Calculated properties

Q: What does PBE+D3(BJ) give for an isolated sheet of 4H-SnS2 (1 layer)?
A: The enthalpy of formation is -0.48 eV atom⁻¹.

Task: estimate the GFN1-xTB (tight binding) result for neutral Se on the Mo site (next to 6 S) in MoSSe (#187) (24-atom cell) (remark: doubtful: it relaxed to a cell whose proportions differ from the given one's by over 8%).
Answer: theoretical largest Eg near the Fermi energy 0.300 eV and theoretical E_gap (HOMO-LUMO) 0.000 eV
In the lab, MoSSe (P3m1) shows a band gap of 1.96 eV (film, 1 layer, 13 K, scanning tunnelling spectroscopy).